| formula | symmetry | theory | remark | result | experimental value |
|---|---|---|---|---|---|
| In2TeSe4 | I4/m | hybrid DFT (HSE06) | - | calculated least direct gap 2.21 eV; calculated band gap with spin-orbit coupling 2.04 eV; calculated least direct gap with spin-orbit coupling 2.17 eV | - |
| Au3NbTe4 | P-43m | hybrid DFT (HSE06) | - | calculated least direct gap 1.77 eV; calculated band gap with spin-orbit coupling 1.46 eV; calculated least direct gap with spin-orbit coupling 1.75 eV | - |
| AgLa3O6 | P2/m | hybrid DFT (HSE06) | - | calculated least direct gap 2.62 eV; calculated band gap with spin-orbit coupling 2.47 eV | - |
| CrLiGeS3 | P2_1/m | hybrid DFT (HSE06) | - | calculated least direct gap 1.79 eV | - |
| Ta2Ba4O9 | C2/c | hybrid DFT (HSE06) | - | calculated least direct gap 5.12 eV; calculated band gap with spin-orbit coupling 4.96 eV; calculated least direct gap with spin-orbit coupling 5.08 eV | - |
| CsGaUO10P2 | P-1 | hybrid DFT (HSE06) | - | calculated least direct gap 4.61 eV; calculated band gap with spin-orbit coupling 4.36 eV; calculated least direct gap with spin-orbit coupling 4.36 eV | - |
| NpNa2O2Br4 | C2/m | hybrid DFT (HSE06) | - | calculated least direct gap 2.64 eV | - |
| Tl2PbTe2O6 | R-3m | r2SCAN+rVV10 | - | calculated least direct gap 2.46 eV; calculated band gap with spin-orbit coupling 2.32 eV | - |
| BaCu2CrS4 | I222 | hybrid DFT (HSE06) | - | calculated least direct gap 1.31 eV | - |
| TlAgMnCl6 | P312 | hybrid DFT (HSE06) | - | calculated least direct gap 1.22 eV; calculated band gap with spin-orbit coupling 0.99 eV | - |
| Cs2HPO3 | Pnma | hybrid DFT (HSE06) | - | calculated least direct gap 6.56 eV; calculated band gap with spin-orbit coupling 6.53 eV | - |
| Sr2MnNbO6 | I4/mmm | hybrid DFT (HSE06) | - | calculated least direct gap 2.74 eV | - |
| C10H14O5 | P-1 | hybrid DFT (HSE06) | - | calculated least direct gap 4.53 eV; calculated band gap with spin-orbit coupling 4.53 eV | - |
| LiBa2UTe5 | Cmc21 | hybrid DFT (HSE06) | - | calculated least direct gap 0.44 eV | - |
| GeO2 | I-4m2 | hybrid DFT (HSE06) | - | calculated least direct gap 5.74 eV; calculated band gap with spin-orbit coupling 5.74 eV | GeO2 (rutile, P42/mnm): band gap = 4.6 eV (single crystal, spectroscopic ellipsometry) |
| C9H12OS5 | P-1 | hybrid DFT (HSE06) | - | calculated least direct gap 2.96 eV; calculated band gap with spin-orbit coupling 2.96 eV | - |
| AgCaCl4 | I4_1md | r2SCAN+rVV10 | - | calculated least direct gap 0.84 eV | - |
| PuMn3Li2S6 | C2/m | hybrid DFT (HSE06) | - | calculated least direct gap 1.22 eV | - |
| Na4CP2O7·2H2O | P-4 | hybrid DFT (HSE06) | - | calculated least direct gap 3.81 eV; calculated band gap with spin-orbit coupling 3.79 eV | - |
| NbCuLi2S4 | Pmn2_1 | hybrid DFT (HSE06) | - | calculated least direct gap 2.45 eV; calculated band gap with spin-orbit coupling 2.42 eV | - |
| Cr2PrRbO8 | P-3m1 | hybrid DFT (HSE06) | 4f levels left out | calculated least direct gap 4.10 eV | - |
| Ba3Sc(CO3)F7 | Cmcm | hybrid DFT (HSE06) | - | calculated least direct gap 7.19 eV; calculated band gap with spin-orbit coupling 7.14 eV | - |
| ZnMgRb2F6 | P4/mmm | hybrid DFT (HSE06) | - | calculated least direct gap 8.16 eV; calculated band gap with spin-orbit coupling 7.67 eV | - |
| AgYBaS3 | P2_1/m | hybrid DFT (HSE06) | - | calculated least direct gap 2.03 eV; calculated band gap with spin-orbit coupling 1.96 eV | - |